Calculated properties

| crystal | space group | theory | remark | result | experiment |
|---|---|---|---|---|---|
| Ba3FeTa2O9 | P-3m1 | HSE06 | - | calculated minimum direct band gap 2.51 eV; calculated band gap in the presence of spin-orbit coupling 2.23 eV | - |
| ordered Sr₀.₇₅Ca₀.₂₅HfO₃ | Pm | PBE0 | - | calculated minimum direct band gap 6.66 eV; calculated band gap in the presence of spin-orbit coupling 6.57 eV; crystal density 7.47 g/cm³; energy above the lowest-energy combination of other phases 7 meV/atom | - |
| CaO₄Tm₂ | Fd3̄m | HSE06 | 4f levels left out | calculated minimum direct band gap 5.81 eV; calculated band gap in the presence of spin-orbit coupling 5.66 eV | - |
| O₁₁Rb₂Sb₄ | C2/m | HSE06 | - | calculated minimum direct band gap 3.99 eV; crystal density 5.15 g/cm³; energy above the lowest-energy combination of other phases -27 meV/atom | - |
| AgF₆Hg | P1̄ | HSE06 | - | calculated minimum direct band gap 1.48 eV | - |
| GeHg₂Te₄ | I4̄ | HSE06 | - | calculated minimum direct band gap 0.80 eV | band gap 0.4 eV (polycrystal, Goldsmid-Sharp estimate from the measured Seebeck maximum) |
| orthorhombic CZGeS | - | HSE06 | - | calculated minimum direct band gap 1.82 eV | smallest direct gap 2.38 eV (300 K, electrolyte electroreflectance) |
| Bi₃InTe₆ | R3m | HSE06 | - | calculated minimum direct band gap 0.95 eV | - |
| Na₂O₃Zn₂ | P2₁/c | HSE06 | - | calculated minimum direct band gap 2.72 eV | - |
| Ca₂FeO₆Pd | P2₁/c | HSE06 | - | calculated minimum direct band gap 0.63 eV; crystal density 5.14 g/cm³; energy above the lowest-energy combination of other phases 98 meV/atom | - |
| In₅S₈Tl | Cm | r2SCAN+rVV10 | - | calculated minimum direct band gap 2.25 eV | - |
| CaGa12O19 | P63mc | HSE06 | - | calculated minimum direct band gap 3.87 eV; calculated band gap in the presence of spin-orbit coupling 3.87 eV | - |
| rubidium iodate (RbIO₃) | R3m | HSE06+D3 | - | calculated minimum direct band gap 3.94 eV; crystal density 4.82 g/cm³; energy above the lowest-energy combination of other phases -117 meV/atom | band gap 4.0 eV (powder), density 4.471 g/cm³ (305 K) |
| CrTaO4 | I41md | HSE06 | - | calculated minimum direct band gap 4.03 eV; calculated band gap in the presence of spin-orbit coupling 3.99 eV | CrTaO4 (alloy, P42/mnm): band gap 2.82 eV (UV-vis diffuse reflectance) |
| Na₃O₆Sr₂Ta | Fddd | PBE0 | - | calculated minimum direct band gap 6.15 eV; crystal density 5.06 g/cm³; energy above the lowest-energy combination of other phases 10 meV/atom | - |
| silver tetrabromoaluminate (AgAlBr₄) | P4̄2c | r2SCAN | - | calculated minimum direct band gap 3.76 eV | - |